Computed values

Sc2TiS4Cl2 (space group I4/mmm)
functional: DFT-PBE
formation energy: -1.5 eV per atom

Sr3Mn2O8 (space group R-3m)
functional: LAK
remark: doubtful: it includes the strain energy of another functional's geometry
formation energy: -2.6 eV per atom

Sb$_{2}$Se$_{2}$Te (space group R3m)
functional: DFT (LDA)
formation energy: -0.2 eV per atom

zinc-blende AlAs (space group F$\bar{4}$3m)
functional: r²SCAN+D3(BJ)
remark: doubtful: it includes the strain energy of another functional's geometry
formation energy: -0.6 eV per atom
measured: formation enthalpy = -27.8 kcal/mol (298 K)

zinc-blende NbN
functional: SevenNet-l3i5 (machine-learned potential)
formation energy: -0.7 eV per atom
measured: NbN (phase not stated): formation enthalpy = -56.2 kcal/mol, or -1.22 eV/atom (298 K)

In$_{2}$Ga$_{3}$AlP$_{6}$ (space group P3m1)
functional: PET-MAD-S 1.6 (machine-learned potential)
formation energy: -0.5 eV per atom

Zr4PtZn (space group C2/m)
functional: DFT (LDA)
formation energy: -0.5 eV per atom

CoTi (space group Pm$\bar{3}$m)
functional: DFT-PBE
formation energy: -0.4 eV per atom
measured: formation enthalpy = -82.6 kJ/mol (298 K, direct synthesis calorimetry)

Li$_{2}$KInF$_{6}$ (space group Fm$\bar{3}$m)
functional: PET-MAD-S 1.6 (machine-learned potential)
formation energy: -2.6 eV per atom

Ag8Cu3Co2O10 (space group Cm)
functional: PBE+U
formation energy: -0.6 eV per atom

MnFePtNi (space group Cmmm)
functional: DFT-r2SCAN
remark: doubtful: it includes the strain energy of another functional's geometry
formation energy: -0.1 eV per atom

westerveldite (FeAs)
functional: AM05
remark: not the ground state; doubtful: it includes the strain energy of another functional's geometry
formation energy: -0.2 eV per atom
measured: formation enthalpy = -43.51 kJ/mol (westerveldite, 298.15 K)

EuSnO$_{2}$Cl$_{2}$ (space group P4mm)
functional: DFT-PBEsol
formation energy: -2.0 eV per atom

CoCr$_{2}$As$_{2}$O$_{10}$ (space group P2$_{1}$/c)
functional: PBE+U
formation energy: -1.7 eV per atom

NbCoAl2 (space group P4/mmm)
functional: PET-OMat-S (machine-learned potential)
formation energy: -0.3 eV per atom

Sr$_{2}$CoAg (space group P4/mmm)
functional: DFT-PBEsol
formation energy: 0.3 eV per atom

HfZr$_{3}$Se$_{8}$ (space group Pmmm)
functional: DFT-PBEsol
remark: doubtful: it includes the strain energy of another functional's geometry
formation energy: -1.0 eV per atom

EuPbTe$_{2}$ (space group R$\bar{3}$m)
functional: PET-OMat-S (machine-learned potential)
formation energy: -1.0 eV per atom

ZrSiO (space group P4/nmm)
functional: DFT-PBE
formation energy: -1.8 eV per atom

Pb2TiHfO6 (space group P4mm)
functional: DFT-PBEsol
formation energy: -2.5 eV per atom

VMo$_{2}$S$_{3}$Se$_{3}$ (space group P3m1)
functional: optB88-vdW
formation energy: -0.9 eV per atom

PbGe$_{3}$SSe$_{3}$ (space group R3m)
functional: DFT-r2SCAN
remark: doubtful: it includes the strain energy of another functional's geometry
formation energy: -0.3 eV per atom

LuAlO$_{3}$ (space group I4/mcm)
functional: DFT-PBE
formation energy: -3.3 eV per atom

LiFe$_{3}$Co$_{2}$O$_{8}$ (space group R3m)
functional: PBE+U
formation energy: -1.6 eV per atom

AuVO$_{2}$ (space group R$\bar{3}$m)
functional: DFT-r2SCAN
remark: doubtful: it includes the strain energy of another functional's geometry
formation energy: -1.7 eV per atom

Ga$_{2}$Al$_{3}$As$_{4}$Bi (space group R3m)
functional: PBE+D3(BJ)
formation energy: -0.3 eV per atom

AlTaSe$_{4}$ (space group I4$_{1}$md)
functional: DFT-r2SCAN
formation energy: -0.7 eV per atom

CsRbZrCl$_{6}$ (space group F$\bar{4}$3m)
functional: DFT (LDA)
formation energy: -2.3 eV per atom

HfMoN$_{2}$ (space group P$\bar{6}$m2)
functional: SCAN
remark: doubtful: it includes the strain energy of another functional's geometry
formation energy: -1.0 eV per atom

W2CoAg (space group Pmmm)
functional: DFT-PBE
formation energy: 0.5 eV per atom

FeRuTe2Se2 (space group P2/m)
functional: PET-OMat-S (machine-learned potential)
formation energy: -0.3 eV per atom

CoVS$_{4}$ (space group Cmmm)
functional: TPSS
remark: doubtful: it includes the strain energy of another functional's geometry
formation energy: -0.4 eV per atom